First-principles data

ordered InTe₀.₅Se₀.₅, 2D sheet, +0.75% biaxial strain in its plane by PW91 => theoretical band gap 1.17 eV
Al₃As₂GaP₂ (space group R3m, No. 160) by PBE+D3 => theoretical band gap 1.31 eV
MoS₂Se₂W (space group P6̄m2, No. 187), +1% biaxial strain in the (0001) plane by GW (G₀W₀@PBEsol) => theoretical band gap 0.87 eV [expt.: MoS2Se2W (alloy, P63/mmc): optical gap 1.74 eV (nanostructure, UV-Vis absorbance)]
GeSiW (space group C2/m, No. 12) by LAK => theoretical band gap 0.00 eV